Calculated properties

* Au2PbP2 (space group Cmcm), -0.75% isotropic strain within the (001) plane: PBEsol volume per atom 20.4 Å^3/atom [measured: unstrained Au2PbP2 (Cmcm): volume 20.64 Å³/atom (diffraction)]
* Na2TaNbO6 (space group R3), -0.75% uniaxial strain along [0001]: SevenNet-l3i5 (machine-learned potential) volume per atom 12.4 Å^3/atom
* Sb3N5 (space group Cmcm): PET-OMat-S (machine-learned potential) volume per atom 14.1 Å^3/atom
* beta-Lu2Si2O7: PET-OMat-S (machine-learned potential) volume per atom 12.7 Å^3/atom [measured: volume 12.51 Å³/atom (293 K, diffraction)]